DFT results

We ran DFT-PBEsol on Nb (Im-3m) and found that its density of electronic states g(E) within roughly 0.2 eV on either side of the Fermi level is 1.482 states/eV per atom, its mean Fermi speed is 5.728 10⁵ m/s, its Drude ħω_p (rms average over x, y and z) is 9.413 eV and its bulk resistivity × MFP, directional mean is 3.843 10⁻¹⁶ Ω m². In experiments on it, the plasma energy is 7.21 eV (from infrared Drude fit, optical) and the product of resistivity and mean free path is 3.72 10⁻¹⁶ Ω m² (the material constant of Mayadas et al.).
We ran DFT-PBEsol on hcp elemental sodium and found that its density of electronic states g(E) within roughly 0.2 eV on either side of the Fermi level is 0.465 states/eV per atom, its mean Fermi speed is 10.60 10⁵ m/s, its Hill shear modulus is 2.98 GPa, its Young's modulus (Voigt–Reuss–Hill average) is 7.92 GPa, its second-order elastic constant C11 is 12.90 GPa and its second-order elastic constant C12 is 7.87 GPa. As measured, Na (bcc, Im-3m) has a shear modulus of 2.53 GPa (298 K) and a Young's modulus of 6.8 GPa (298 K).
We ran DFT-PBEsol on HgBeS2 (P3m1) and found that its Debye temperature derived from elastic moduli is 277.1 K.
We ran DFT (r2SCAN) on SnCdS2 (P-4m2) (at the lattice parameters of CdZnS2) and found that its mean Fermi speed is 3.271 10⁵ m/s.